DFT results

We ran HSE06 on the (111) surface of Mn3Pt (Pm-3m) (4.1 Å film) and found that its calculated band gap Eg is 0.0 eV. Experiment gives bulk Mn3Pt (cubic L1_2, Pm-3m) a band gap of 0 eV (metallic, no gap).